[PBE] tetragonal Ga3AlAs4 (gallium aluminum arsenide) (P-4m2), +1% biaxial strain parallel to (001): volume = 23.9 Å³ per atom
[rev-vdW-DF2] monoclinic BaAl2ZrO6 (barium aluminum zirconium oxide) (P2_1/m), at 1.5 GPa: volume = 13.9 Å³ per atom
[MACE-MPA-0 (machine-learned potential)] tetragonal Mo3Fe3Al2C2 (molybdenum iron aluminum carbide) (P-4m2): volume = 12.3 Å³ per atom
[PBE+D3(BJ)] monoclinic TiSnS2Se2 (P2/m), -1% biaxial strain parallel to (100): volume = 21.8 Å³ per atom
[LDA] hexagonal VMoN2 (vanadium molybdenum nitride) (P-6m2): volume = 9.0 Å³ per atom
[AM05] orthorhombic Ba2BiTaO6 (barium bismuth tantalum oxide) (Pmm2), ε_[001] = +3%, uniaxial: volume = 17.9 Å³ per atom
[PBEsol] CsAuSe (Cmcm), +1.5% biaxial strain in the (001) plane: volume = 36.0 Å³ per atom [observed: unstrained CsAuSe (Cmcm): volume 35.34 Å³/atom (diffraction)]
[PET-OMat-S (machine-learned potential)] TiSi (Cmmm), +1% biaxial strain in the (100) plane: volume = 14.8 Å³ per atom
[PBEsol] tetragonal CoO (cobalt oxide) (P4_2/mmc): volume = 9.2 Å³ per atom [observed: CoO (Fm-3m): volume 9.65 Å³/atom (diffraction)]
[PBE] orthorhombic InSbPAs (Pmm2), -0.75% biaxial strain parallel to (010): volume = 24.2 Å³ per atom
[PET-MAD-S 1.6 (machine-learned potential)] MgZnHgTe3 (Imm2): volume = 32.4 Å³ per atom
[PBEsol] rhombohedral AgCrS2 (silver chromium sulfide) (R3m), opposite spins on successive (0001) layers: volume = 17.4 Å³ per atom [observed: AgCrS2 (R3m): volume 17.93 Å³/atom (4 K, diffraction)]
[PBE+U] Y2Ag3CrF12 (P3): volume = 13.0 Å³ per atom
[PBEsol] fluorite-type NiSi2, at 4 GPa: volume = 12.7 Å³ per atom [observed: NiSi2 (Fm-3m) at ambient pressure: volume 13.17 Å³/atom (diffraction)]
[PET-OMat-S+D3(BJ) (machine-learned potential)] trigonal Mo2Se3Te (P3m1), P3m1 ordering, 6% unlike pairs: volume = 20.8 Å³ per atom
[EAM (force field)] triclinic AlCu intermetallic (P-1): volume = 13.4 Å³ per atom [observed: AlCu (C2/m): volume 14.03 Å³/atom (diffraction)]